Calculated properties

Sc2Pb (P63/mmc) was studied in HSE12+SOC, where its near-Fermi-level density of states (DOS, window half-width ≈ 0.2 eV) equals 1.008 states/eV per atom.

Within OFR2, Al$_{2}$AsGa$_{3}$N$_{4}$ (R3m, No. 160) (remark: doubtful) is found to have a near-Fermi-level density of states (DOS, window half-width ≈ 0.2 eV) of 0.138 states/eV per atom.

Hf2Ta2CN3 (Pmmm) was studied in OFR2, where its near-Fermi-level density of states (DOS, window half-width ≈ 0.2 eV) equals 0.335 states/eV per atom.

Cu$_{4}$KP$_{3}$ (R$\bar{3}$m, No. 166) was studied in HSE03, where its near-Fermi-level density of states (DOS, window half-width ≈ 0.2 eV) equals 0.378 states/eV per atom.

CuAl2-type iron digermanide was studied in DFT (LDA), where its near-Fermi-level density of states (DOS, window half-width ≈ 0.2 eV) equals 0.558 states/eV per atom, its spin polarisation of the electronic states near the Fermi level equals -26.15 % and its largest local spin magnetic moment μ$_{spin}$ equals 1.161 μ_B. In experiments on FeGe2 (I4/mcm), the ordered moment is 1.2 μB (for Fe).

Ga$_{4}$YZn$_{3}$ (P4/mmm, No. 123) was studied in r2SCAN+SOC, where its near-Fermi-level density of states (DOS, window half-width ≈ 0.2 eV) equals 0.166 states/eV per atom.

Nb$_{2}$TaVW$_{2}$ (Cmmm, No. 65) was studied in hybrid DFT (HSE06), where its near-Fermi-level density of states (DOS, window half-width ≈ 0.2 eV) equals 0.795 states/eV per atom.

GeTi (Cmcm, No. 63) was studied in hybrid DFT (HSE06), where its near-Fermi-level density of states (DOS, window half-width ≈ 0.2 eV) equals 0.346 states/eV per atom and its mean carrier speed at the Fermi energy equals 3.463 10⁵ m/s.

Within DFT-PBEsol, Al$_{2}$LaPd$_{5}$ (I4/mmm, No. 139) is found to have a near-Fermi-level density of states (DOS, window half-width ≈ 0.2 eV) of 0.298 states/eV per atom, a modulus of rigidity (Hill average) of 51.37 GPa, an E$_{Hill}$ of 137.3 GPa, an elastic tensor component C$_{11}$ of 208.7 GPa, an elastic tensor component C$_{12}$ of 101.3 GPa and an elastic tensor component C$_{13}$ of 112.5 GPa.

Within TM, C11b AlCr$_{2}$ (under biaxial strain of -0.8% in the (110) plane) is found to have a near-Fermi-level density of states (DOS, window half-width ≈ 0.2 eV) of 0.825 states/eV per atom, a mean carrier speed at the Fermi energy of 2.807 10⁵ m/s, a total energy per atom referenced to zero strain of 2.044 meV per atom and an average in-plane normal stress (+ tensile, − compressive) of -3.352 GPa.

Within r2SCAN+SOC, MoN$_{4}$W$_{3}$ (Pm, No. 6) is found to have a near-Fermi-level density of states (DOS, window half-width ≈ 0.2 eV) of 0.654 states/eV per atom.

Fe$_{4}$GeSi$_{3}$Y$_{2}$ (Amm2, No. 38) (+2.4% biaxial strain in (001), no Poisson relaxation) was studied in DFT (r2SCAN), where its near-Fermi-level density of states (DOS, window half-width ≈ 0.2 eV) equals 0.724 states/eV per atom, its total energy per atom referenced to zero strain equals 18.64 meV per atom and its average in-plane normal stress (+ tensile, − compressive) equals 7.941 GPa.

Within SOGGA, Ti2Ni3 (C2/m) (on the lattice of Ti2Pt3) is found to have a near-Fermi-level density of states (DOS, window half-width ≈ 0.2 eV) of 1.137 states/eV per atom.

In2GaAs2Sb (P3m1) (-1.6% uniaxial strain along [0001]) was studied in DFT (r2SCAN), where its near-Fermi-level density of states (DOS, window half-width ≈ 0.2 eV) equals 0.047 states/eV per atom, its total energy per atom referenced to zero strain equals 2.250 meV per atom and its longitudinal stress in uniaxial tension (+) or compression (−) equals -1.558 GPa.

Within DFT (r2SCAN), dicobalt silicide (Co$_{2}$Si) (Fm$\bar{3}$m, No. 225) (under biaxial strain of -1% in the (001) plane) is found to have a near-Fermi-level density of states (DOS, window half-width ≈ 0.2 eV) of 1.226 states/eV per atom, a mean carrier speed at the Fermi energy of 3.205 10⁵ m/s, a spin polarisation of the electronic states near the Fermi level of -55.94 %, a largest local spin magnetic moment μ$_{spin}$ of 0.446 μ_B, a total energy per atom referenced to zero strain of 1.984 meV per atom and an average in-plane normal stress (+ tensile, − compressive) of -2.771 GPa.

Within DFT-PBEsol, InMgNi (I4mm, No. 107) is found to have a near-Fermi-level density of states (DOS, window half-width ≈ 0.2 eV) of 0.391 states/eV per atom, a mean carrier speed at the Fermi energy of 6.401 10⁵ m/s, a modulus of rigidity (Hill average) of 34.47 GPa, an E$_{Hill}$ of 90.21 GPa, an elastic tensor component C$_{11}$ of 116.5 GPa and an elastic tensor component C$_{12}$ of 78.81 GPa.

Ga$_{2}$Mg (R$\bar{3}$m, No. 166) was studied in TM, where its near-Fermi-level density of states (DOS, window half-width ≈ 0.2 eV) equals 0.465 states/eV per atom and its mean carrier speed at the Fermi energy equals 9.331 10⁵ m/s.

Within r2SCAN+SOC, PdZnZr$_{4}$ (Cmmm, No. 65) is found to have a near-Fermi-level density of states (DOS, window half-width ≈ 0.2 eV) of 0.541 states/eV per atom.

Al$_{4}$BSb$_{5}$ (R3m, No. 160) was studied in DFT-PBEsol, where its near-Fermi-level density of states (DOS, window half-width ≈ 0.2 eV) equals 0.035 states/eV per atom.

Within DFT (r2SCAN), MgPd$_{2}$Y (P4/mmm, No. 123) is found to have a near-Fermi-level density of states (DOS, window half-width ≈ 0.2 eV) of 0.372 states/eV per atom, a mean carrier speed at the Fermi energy of 7.301 10⁵ m/s, a polarization-averaged intraband plasma energy of 5.798 eV, an intraband plasma energy for polarisation parallel to the basal plane of 5.611 eV, a Drude plasma energy ħω_p along the c axis of 6.156 eV and a directionally averaged resistivity–mean free path product of 12.44 10⁻¹⁶ Ω m².

Within DFT (LDA), NiGe (P4/nmm) is found to have a near-Fermi-level density of states (DOS, window half-width ≈ 0.2 eV) of 0.333 states/eV per atom and a mean carrier speed at the Fermi energy of 5.650 10⁵ m/s.

Within DFT (r2SCAN), cobalt mononitride (CoN) (F$\bar{4}$3m, No. 216) (uniaxial strain ε = -1.5% along [110]) is found to have a near-Fermi-level density of states (DOS, window half-width ≈ 0.2 eV) of 0.715 states/eV per atom, a mean carrier speed at the Fermi energy of 4.972 10⁵ m/s, a total energy per atom referenced to zero strain of 1.017 meV per atom and a longitudinal stress in uniaxial tension (+) or compression (−) of -2.447 GPa.

NVZr$_{2}$ (Immm, No. 71) was studied in optB88-vdW, where its near-Fermi-level density of states (DOS, window half-width ≈ 0.2 eV) equals 0.929 states/eV per atom and its mean carrier speed at the Fermi energy equals 2.267 10⁵ m/s.

CCdY$_{3}$ (Pm$\bar{3}$m, No. 221) was studied in DFT (LDA) (remark: doubtful: the average over energy may be far from the value at the Fermi level itself, and can even change the other way), where its near-Fermi-level density of states (DOS, window half-width ≈ 0.2 eV) equals 1.406 states/eV per atom.